Calculated properties

K8Br4Cl3 [C2/m]
functional: r2SCAN+rVV10
theoretical band gap: 0.65 eV

BaCoF4 [I4/mcm, no. 140]
functional: hybrid DFT (HSE06)
theoretical band gap: 4.79 eV

La3SbO3 [C2/m, no. 12]
functional: GW (G0W0 from r2SCAN)
theoretical band gap: 1.59 eV

PaMnH5 [Immm]
functional: hybrid DFT (HSE06)
theoretical band gap: 0.35 eV

KAg2SbS4 [I-42m, no. 121], r2SCAN+rVV10 optimized structure
functional: G0W0 from HSE06
theoretical band gap: 1.87 eV

TlBaFe2Cl8 [C2/m]
functional: hybrid DFT (HSE06)
theoretical band gap: 0.25 eV

bismuth copper oxyselenide [P4/nmm, no. 129], at the r2SCAN geometry
functional: G0W0 from r2SCAN, plus r2SCAN's shift by spin-orbit coupling
theoretical band gap: 0.70 eV
expt.: band gap = 0.82 eV (powder, infrared diffuse reflectance)

FrZn2F6 [P-31m, no. 162]
functional: hybrid DFT (HSE06)
theoretical band gap: 0.44 eV

Ba3Cr2NbO9 [P-3m1, no. 164]
functional: hybrid DFT (HSE06)
theoretical band gap: 0.96 eV

K3BaAc2O6 [C2/m, no. 12]
functional: hybrid DFT (HSE06)
theoretical band gap: 0.30 eV

K3Ca2HfO6 [C2/m, no. 12]
functional: hybrid DFT (HSE06)
theoretical band gap: 0.19 eV

ScTa6Cl18 [R-3, no. 148]
functional: hybrid DFT (HSE06)
theoretical band gap: 0.69 eV

ordered Cd0.75Zn0.25O [P-43m, no. 215]
functional: GW (G0W0 from HSE06)
theoretical band gap: 1.95 eV
expt.: Cd0.75Zn0.25O (alloy, Fm-3m): optical gap = 2.8 eV

K2CaAtO6 [Fm-3m]
functional: hybrid DFT (HSE06)
theoretical band gap: 0.12 eV

Zn0.75Mn0.25Se [F-43m], random alloy
functional: hybrid DFT (HSE06)
theoretical band gap: 2.51 eV

BaLa2CoS5 [I4/mcm, no. 140]
functional: hybrid DFT (HSE06)
theoretical band gap: 2.45 eV

Ca2CoRuO6 [P-1, no. 2]
functional: hybrid DFT (HSE06)
theoretical band gap: 2.22 eV

Ba2MgAu [R3m, no. 160]
functional: r2SCAN+rVV10
theoretical band gap: 0.00 eV

2H delafossite silver indium oxide
functional: GW (G0W0 from r2SCAN)
theoretical band gap: 2.01 eV
expt.: AgInO2 (3-layer polytype, R-3m): band gap = 2.05 eV (powder, diffuse reflectance)

Rb2PaWO6 [Fm-3m, no. 225]
functional: hybrid DFT (HSE06)
theoretical band gap: 0.38 eV

RbCr2HfO8 [C2/m, no. 12]
functional: hybrid DFT (HSE06)
theoretical band gap: 0.35 eV

Y4RhBr5 [C2/m, no. 12]
functional: r2SCAN+rVV10
theoretical band gap: 0.00 eV

Rb6OCl3 [R-3c, no. 167]
functional: hybrid DFT (HSE06)
theoretical band gap: 0.71 eV

CoInPaS3 [Cmcm, no. 63]
functional: hybrid DFT (HSE06)
theoretical band gap: 0.84 eV